Simulation summary

Crystal; Space group; System; Method; Remark; Ionization potential [eV]; experimental value
Al4PN3; -; atomically thin sheet; revTPSS; -; 4.93; -
KSn2AsBr2; P-6m2, No. 187; (11-20) face, 4.2 Å slab; SCAN; -; 4.60; -
rutile titania; P42/mnm, No. 136; (001) face, 5.9 Å slab; HSEsol; -; 7.98; ionisation energy 7.57 eV (single crystal, (001) face, UPS work function plus XPS valence-band edge)
Bi3SbS6; -; neutral vacant S site (site 3 of 6) in a sheet, calculated in a cell of 30 atoms; AM05; -; 5.13; -
As2S3; -; sheet; HSE; -; 6.30; -
molybdenum(IV) sulfide; -; atomically thin sheet; r²SCAN; -; 6.12; -
arsenic(III) selenide; C2/m, No. 12; atomically thin sheet, 2-layer-thick film; r2SCAN+D4; -; 5.30; -
indium(II) sulfide; P63/mmc, No. 194; atomically thin sheet, 3-layer-thick film; HSE06@PBE; -; 6.43; -
GeHfO4; P21/m; (010) surface, 3.9 Å film; HSE06@PBE; -; 9.03; -
cuprite-type argentous oxide; -; (111) face, 8.1 Å slab; HSEsol; -; 5.83; -
B1 caesium iodide; -; (001) face, 11.4 Å slab; DFT-LDA; -; 5.37; CsI (Pm-3m): ionisation energy 6.4 eV (photoemission threshold)
Mg2ZnO3; Immm, No. 71; (001) face, 9.1 Å slab; GGA-PBE; -; 4.39; -
Li3Zn2SbO6; C2/m, No. 12; (010) face, 13.4 Å slab; GGA-PBEsol; -; 5.59; -
aluminium antimonide; -; (110) face, 13.1 Å slab; PBEsol+D3; -; 4.85; ionisation energy 5.22 eV (single crystal, (110) face, 2e+17 carriers per cm³, 300 K, p-type, photoemission threshold)
wurtzite aluminium arsenide; P63mc, No. 186; (11-20) face, 16.2 Å slab; RPBE; -; 5.15; AlAs (F-43m): ionisation energy 6 eV
In5NAs4; R3m; (11-20) surface, 4.2 Å film; r²SCAN; -; 5.50; -
bismuth oxyselenide; I4/mmm, No. 139; (100) face, 7.7 Å slab; GGA-PBE; -; 5.00; Bi2O2Se (I4/mmm): ionisation energy 5.1 eV (n-type, valence band level)
Sn2SiGe3; Imm2, No. 44; (100) face, hydrogen-terminated film, 8.3 Å thick; GGA-PBE; -; 4.42; -
InBP2; -; (11-20) film, about 7 Å thick (on the ordered crystal's own axes), with Sb for the outermost P; GGA-PBEsol; -; 4.76; -
BiIn2SbTe6; Cm, No. 8; atomically thin sheet, 1L; rev-vdW-DF2; doubtful; 5.17; -
beta-trisilicon tetranitride; P63/m, No. 176; (0001) face, 4.4 Å slab; GGA-PBE; -; 5.83; -
GaAlAs2; -; (11-20) slab, parent-cubic {110} orientation, thickness of about 10 Å, with replacement of the outermost arsenic by phosphorus; PBEsol+D3; -; 5.31; -
low cristobalite (silicon dioxide); -; (001) face, 7.1 Å slab; GGA-PBE; -; 8.09; SiO2 (amorphous): ionisation energy 9.4 eV
germanium; -; (110) face, hydrogen-terminated film, 6.0 Å thick; GGA-PBE; -; 4.66; -